r²SCAN+rVV10 predicts that a 2D sheet of tungsten ditelluride has an E_vac − E_CBM of 3.48 eV.
LDA (VWN) gives the (0001) face of dhcp copper (thickness t = 4.1 Å) a theoretical band gap of 0.00 eV. Measurements on bulk Cu (Fm-3m) find a band gap of 0 eV (a metal, no gap).
DFT-PBEsol predicts that the (100) surface of CaMnO3 [Pnma] (10.6 Å film) (remark: not the ground state) has a net magnetic moment μ of 0.60 μB per atom.
DFT-PBE predicts that the (110) surface of Co [Fm-3m] (4.9 Å film) has a DOS near EF (about ±0.2 eV) of 1.195 states/eV per atom, a spin polarization P close to the Fermi level of -72.56 % and a largest atomic spin magnetic moment of 1.832 μ_B.
DFT-r2SCAN predicts that a neutral phosphorus monovacancy (V_P) (site 5 of 6) in ordered In0.5Ga1.5BP3 [P3m1] (periodic cell with 36 atoms) (remark: doubtful: the moment doesn't fit the electron count, so bands are partly filled on this k-mesh) has a total spin magnetic moment of the cell of 1.249 μ_B and a largest atomic spin magnetic moment of 0.073 μ_B.
DFT-PBE gives CuAg3O2 [R-3m] a volume per atom of 17.2 Å^3/atom.
SevenNet-l3i5 (machine-learned potential) predicts that MgZnLa4O8 [Cmmm] (remark: doubtful: the cell and its end members may not have kept one structure) has an enthalpy of mixing ΔH_mix from the I4/mmm end members MgLa2O4 and ZnLa2O4 of -0.233 meV/atom.
PW91 gives the (110) face of tetragonal silver gallium sulfide (thickness t = 6.1 Å) an IP of 6.05 eV.